Calculated properties

Q: What does PET-MAD-S 1.6 (machine-learned potential) give for S3Se5Sn8 (C2/m)?
A: The mean atomic volume is 26.4 Å^3/atom.

As measured, S (Fddd) has a volume of 25.32 Å³/atom (diffraction).
Q: What does PET-MAD-S 1.6 (machine-learned potential) give for S (elemental sulfur) (C2/m)?
A: The mean atomic volume is 19.8 Å^3/atom.

Task: estimate the DFT-PBE result for a nanosheet of HfSe6Zr2.
Answer: valence band maximum below the vacuum level 5.73 eV

Q: What does DFT-PBE give for Mn16SrV12 (I-42m)?
A: The maximum site-projected spin moment is 3.070 μ_B.